{"formula": "CSi2", "sg": "C2/m", "xc": "GGA-PBE", "mean distance from the C site to its 4 nearest neighbours [Å]": 1.853}
{"formula": "CN2Nb2Zr", "sg": "P-3m1", "xc": "MACE-MPA-0 (machine-learned potential)", "lowest optical phonon at the zone centre (negative if imaginary) [cm⁻¹]": 85.15}
{"formula": "tantalum carbide", "sg": "P3m1", "case": "at 2 GPa", "xc": "PET-MAD-S 1.6 (machine-learned potential)", "volume [Å³/atom]": 13.9, "measured": "TaC (Fm-3m) at ambient pressure: volume = 11.04 Å³/atom (diffraction)"}
{"formula": "O6PbSrTi2", "sg": "Fm-3m", "case": "+2% uniaxial strain along [001]", "xc": "PET-MAD-S 1.6+D3(BJ) (machine-learned potential)", "energy relative to the unstrained cell [meV/atom]": 3.705, "uniaxial stress, positive in tension [GPa]": 4.840}
{"formula": "C3GeSi2", "sg": "Imm2", "xc": "PET-OMAD-S (machine-learned potential)", "formation energy [eV/atom]": 0.46}
{"formula": "MgB2SnO6", "sg": "R-3", "xc": "HSEsol", "theoretical band gap [eV]": 5.30}
{"formula": "orthorhombic silicon diphosphide", "sg": "Pbam", "case": "+3% shear strain between [010] and [001]", "xc": "PBE+D3(BJ)", "mean electron effective mass [m_e]": 0.30}
{"formula": "ScB3N4", "sg": "Pmm2", "xc": "LDA", "formation energy [eV/atom]": -0.79}
{"formula": "Al2B3N5", "sg": "C2", "case": "-3% biaxial strain in the (001) plane", "xc": "GGA-PBEsol", "hole mass (harmonic mean over directions) [m_e]": 0.649, "energy relative to the unstrained cell [meV/atom]": 26.90, "mean in-plane stress, positive in tension [GPa]": -19.26}
{"formula": "CsCl-type HfRu", "case": "-3% biaxial strain in the (110) plane", "xc": "r²SCAN", "remark": "without LO-TO splitting", "highest zone-center phonon frequency [cm-1]": 197}
{"formula": "β-indium monoselenide", "xc": "GW (G₀W₀@PBEsol)", "theoretical band gap [eV]": 0.96, "measured": "band gap = 1.34 eV (12 K, photoluminescence)"}
{"formula": "Co2Fe2N", "sg": "P4/mmm", "case": "at 10 GPa", "xc": "vdW-DF-C09", "theoretical band gap [eV]": 0.00}
{"formula": "alpha-cristobalite germanium dioxide", "case": "+0.8% biaxial strain in the (110) plane", "xc": "MACE-MPA-0 (machine-learned potential)", "volume [Å³/atom]": 16.3, "measured": "unstrained GeO2 (P42/mnm): volume = 9.23 Å³/atom (diffraction)"}
{"formula": "Ag6InZn", "sg": "P4/mmm", "xc": "PET-OMAD-S (machine-learned potential)", "volume [Å³/atom]": 16.8}
{"formula": "CoGaTm", "sg": "Pnma", "xc": "GGA-PBE", "volume [Å³/atom]": 17.1}
{"formula": "lanthanum tantalate", "sg": "P2/c", "xc": "r²SCAN", "bulk modulus [GPa]": 147}